Computed values

PBEsol run on Cd2HgSeTe2 (P3m1, #156), Bi(Se), on 1 of 4 sublattice sites finished: substitution energy = 2.02 eV
PBE run on ZnSnO3 (R3c), Sb substituting for Sn, 1 in 8 finished: lattice constant a = 5.365 Å, lattice constant c = 14.28 Å, mean distance from the doped site to its 6 nearest neighbours = 2.063 Å, change in volume per atom = 0.929 %
PBEsol run on cobalt monoboride (CoB) (Pnma, #62) (remark: doubtful) finished: density of states within about 0.2 eV of the Fermi level = 0.172 states/eV per atom
PBEsol run on bcc Fe (Im-3m), (001) surface, 7.1 Å film finished: work function = 3.42 eV; vs measured: work function = 4.67 eV ((001) face)
HSE06@PBE run on rutile tin dioxide (P42/mnm, #136) finished: calculated band gap = 2.47 eV; vs measured: band gap = 3.8 eV (rutile, powder, UV-vis-NIR diffuse reflectance)
PBEsol run on MgScGaO4 (R3m, #160), Va(O)[0] (next to 1 Ga and 3 Sc), 28-atom simulation cell, with respect to the elemental phases finished: formation energy = 4.90 eV
LDA run on CsKSiF6 (F-43m, #216), (110)-oriented surface, 9.1 Å thick layer (remark: doubtful: it includes the strain energy of another functional's geometry) finished: surface energy = 0.23 J/m2
r²SCAN+D4 run on Al3PAs2 (P3m1, #156), Va(As)[0] (site 1 of 2), 54-atom simulation cell (remark: doubtful) finished: calculated widest gap near the Fermi level = 0.912 eV
PBE run on Mg2HgZn2Te5 (R3m, #160) (remark: without LO-TO splitting) finished: highest zone-center phonon frequency = 274 cm-1
MACE-MPA-0 (machine-learned potential) run on cubic perovskite strontium zirconate finished: volume = 14.8 Å³/atom; vs measured: SrZrO3 (Pnma): volume = 13.79 Å³/atom (diffraction)
r²SCAN run on pyrite-type copper disulfide, (001)-oriented surface, 11.4 Å thick layer finished: surface energy = 0.30 J/m2
PBE run on La2IrAgSb2 (R3m, #160) finished: lattice constant a = 4.758 Å, lattice constant c = 25.69 Å, density = 8.124 g/cm³, mean distance to the nearest neighbour = 2.825 Å, shortest distance between two atoms = 2.665 Å
PBE+D3(BJ) run on InGaSe2 (R3m, #160), two-dimensional structure, 1-layer finished: calculated band gap = 1.60 eV
r²SCAN+D3(BJ) run on HfZrS2Se2 (P-3m1, #164) finished: lattice constant a = 3.707 Å, lattice constant c = 12.03 Å
r²SCAN run on BC2N (P2221, #17), P(N), doped at 1 in 8, biaxially strained by -0.8% in the (010) plane finished: substitution energy = 4.23 eV
RPBE run on MgMnGe (P4/nmm), (100) surface, 3.9 Å film finished: work function = 3.87 eV
PBE run on molybdenum (Mo), (111)-oriented surface, 6.3 Å thick layer finished: calculated band gap = 0.00 eV; vs measured: bulk Mo (Im-3m): band gap = 0 eV (a metal, no gap)
PBE run on NiAl4 (R-3m, #166), (10-11)-oriented surface, 4.9 Å thick layer finished: calculated band gap = 0.00 eV
LDA run on Al2PAs (P-4m2, #115), (100)-oriented surface, 13.9 Å thick layer (remark: doubtful: it includes the strain energy of another functional's geometry) finished: surface energy = 1.00 J/m2
PBE+D3(BJ) run on 2H-tantalum disulfide finished: formation energy = -1.16 eV/atom; vs measured: formation enthalpy = -354 kJ/mol (powder, Kubaschewski's thermochemical tables)
PBE run on PdAs2 (C2/c), (001) surface, 8.0 Å film finished: work function = 4.66 eV
HSEsol run on zinc-blende AlP (F-43m), neutral Al-on-P antisite, 32-atom cell finished: calculated widest gap near the Fermi level = 0.416 eV, calculated gap between filled and empty levels = 0.000 eV, net spin moment of the cell = 2 μB, largest spin moment on one atom = 0.185 μB; vs measured: undoped AlP (F-43m): band gap = 2.4 eV (300 K)
PET-OMat-S (machine-learned potential) run on WMoSb2 (P-6m2, #187) (remark: without LO-TO splitting) finished: highest zone-center phonon frequency = 230 cm-1
PBE run on Sc2ZnS4 thiospinel, Va(S)[0], 28-atom simulation cell, with respect to the elemental phases finished: formation energy = 3.44 eV
PBE run on platinum silicide (PtSi), (010)-cut slab, around 7 angstroms thick, outermost platinum swapped out for cobalt finished: work function = 4.71 eV
PBE0@PBE run on SnZnSe2 (R3m, #160), two-dimensional structure, 1-layer (remark: doubtful) finished: electron affinity = 3.49 eV
PBE run on Cd2SSe (P3m1, #156), (11-20)-oriented surface, 6.4 Å thick layer finished: mean distance to the nearest neighbour = 2.546 Å, distance between the film's outermost nuclei = 4.732 Å, shortest distance between two atoms = 2.481 Å
r²SCAN run on Na2TeO3 (Pma2), (100) surface, 15.9 Å film finished: calculated smallest direct gap = 3.611 eV
PBE+D3 run on Ga6Te3Se2S, two-dimensional structure (remark: doubtful) finished: electron affinity = 3.91 eV
r²SCAN run on tetragonal CsAuCl3 perovskite (I4/mmm, #139) (remark: doubtful: it includes the strain energy of another functional's geometry) finished: formation energy = -1.26 eV/atom
PBE run on YScInN3 (Imm2, #44), (010)-oriented surface, 4.7 Å thick layer finished: mean distance to the nearest neighbour = 2.259 Å, distance between the film's outermost nuclei = 2.611 Å, shortest distance between two atoms = 2.158 Å
PW91 run on TiRuO4 (I41md, #109), (110)-oriented surface, 4.6 Å thick layer finished: ionization energy = 6.35 eV